Calculated properties

B2 ScAg by MS2 -> length of lattice vector a 3.404 Å [lab value: a = 3.412 Å (experimental lattice constant quoted from earlier work)]
zinc-blende CdTe (space group F-43m) by r²SCANh -> ΔEf -0.62 eV per atom [lab value: formation enthalpy -100 kJ/mol (β)]
scheelite-type BaWO4 (space group I41/a), on the r2SCAN structure by G₀W₀@HSE06 -> calculated direct band gap 7.75 eV
2-manganese tetraphosphide (space group P-1, triclinic) by optB88-vdW -> total magnetic moment per atom 0.00 Bohr magnetons per atom
BaY2ZnO5 (space group Pnma) by DFT-r2SCAN (remark: of the electrons alone, at long wavelengths) -> refraction index 2.05, birefringence 0.0208
orthorhombic Pb3(B3O7)(NO3) (space group Pnma, orthorhombic) by MS2 -> volume 13.6 Å^3/atom [lab value: volume 13.46 Å³/atom (293 K, diffraction)]
yttrium gallium garnet (Y3Ga5O12) by r²SCANh -> ΔEf -2.85 eV per atom
MgCu2-type ZrFe2 by r²SCAN+D4 -> c33 233 GPa, c44 96.0 GPa, c66 96.0 GPa
L12 CrPt3 by r²SCAN+D4 (remark: in its own antiferromagnetic order) -> total magnetic moment per atom 0.00 Bohr magnetons per atom [lab value: saturation moment per atom 0.545 μB (Cu3Au type, 0 K, ordered state)]
alpha-bismuth by r²SCAN+D3 -> compression modulus 34 GPa [lab value: bulk modulus 31.5 GPa (300 K)]
tetragonal copper iron selenide (space group P-42m, tetragonal) by revTPSS -> ΔEf -0.20 eV per atom
half-Heusler MnIrSn by r²SCAN+rVV10, corrected for spin-orbit coupling -> ΔEf -0.30 eV per atom